{"compound": "Ag3F9Ge", "space_group": "C2/c", "method": "r2SCAN meta-GGA", "bulk modulus [GPa]": 36}
{"compound": "AgPdTi", "space_group": "P4/nmm", "method": "r2SCAN meta-GGA", "bulk modulus [GPa]": 129}
{"compound": "Al3Ga3Mg2", "space_group": "Pmmm", "method": "r2SCAN meta-GGA", "bulk modulus [GPa]": 64}
{"compound": "B4H16NaYb", "space_group": "C2/c", "method": "r2SCAN meta-GGA", "bulk modulus [GPa]": 8}
{"compound": "brownmillerite-type Ca2FeMnO5", "method": "r2SCAN+U", "bulk modulus [GPa]": 134}
{"compound": "CaMnO3", "space_group": "P6_322", "method": "r2SCAN+U", "bulk modulus [GPa]": 116, "measured": "CaMnO3 (orthorhombic perovskite, Pnma): bulk modulus 154.4 GPa (powder, energy-dispersive XRD under pressure)"}
{"compound": "LaMg2Si2", "space_group": "I4/mmm", "method": "r2SCAN meta-GGA", "bulk modulus [GPa]": 69}
{"compound": "Sc3In7", "space_group": "C2/m", "method": "r2SCAN meta-GGA", "bulk modulus [GPa]": 67}
{"compound": "AlTeY2", "space_group": "Cmcm", "method": "r2SCAN+rVV10", "bulk modulus [GPa]": 67}
{"compound": "Al4Cu", "space_group": "I4/m", "method": "r2SCAN meta-GGA", "bulk modulus [GPa]": 103}
{"compound": "NbRh5Zn4", "space_group": "P4/mmm", "method": "r2SCAN meta-GGA", "bulk modulus [GPa]": 189}
{"compound": "YOF", "space_group": "Pbca", "method": "r2SCAN meta-GGA", "bulk modulus [GPa]": 144}
{"compound": "Ca3CrN3", "space_group": "Cmcm", "method": "r2SCAN meta-GGA", "bulk modulus [GPa]": 94}
{"compound": "Hg2Sn2Sr", "space_group": "C2/m", "method": "r2SCAN meta-GGA", "bulk modulus [GPa]": 43}
{"compound": "Ni2PdTa", "space_group": "I4/mmm", "method": "r2SCAN meta-GGA", "bulk modulus [GPa]": 236}
{"compound": "HgMg2S3", "space_group": "Fdd2", "method": "r2SCAN meta-GGA", "bulk modulus [GPa]": 59}